Computed values

We ran DFT-PBE on the (110) B2 CoFe surface (thickness t = 12.1 Å) and found that its N(E) within ~0.2 eV of E_F is 0.612 states/eV per atom, its spin polarization near E_F is -54.86 % and its largest atomic spin magnetic moment is 2.891 μ_B.
When the (110) vacancy-ordered double perovskite Cl6Cs2Pb surface (thickness t = 7.7 Å) is calculated with PET-OMAD-S+D3(BJ) (machine-learned potential), the E_surf is 0.23 J m⁻².
When the (010) surface of InGaN2 (Cm) (5.1 Å film) is calculated with DFT-r2SCAN, the theoretical band gap E_g is 0.83 eV. In experiments on In0.5Ga0.5N (alloy, wurtzite, P63mc), the band gap is 1.75 eV (film, 295 K, optical absorption).
We ran HSE06@PBE on an isolated sheet of Bi2OS2 (P4/nmm, #129) (2 layers thick) and found that its conduction band minimum below the vacuum level is 4.34 eV.